Simulation summary

When AgCd$_2$CsTe$_3$ (Ama2) is calculated with r²SCAN+rVV10, the crystallographic density D$_x$ is 5.52 g/cm^3 and the cohesive energy is 2.61 eV/atom.

When YPd2Al3 (P6/mmm) is calculated with r2SCAN meta-GGA, the E$_f$ is -0.90 eV/atom.

We ran r2SCAN meta-GGA on CeSi (Pnma) (remark: the magnetic order is undecided) and found that its magnetization M is 0.00 Bohr magnetons per atom. Measurements on it find a saturation moment per atom of 0.875 μB (orthorhombic FeB-type, single crystal).

When FeNaO$_8$Se$_2$ (C2/m) is calculated with r²SCAN+U, the E$_f$ is -1.20 eV/atom.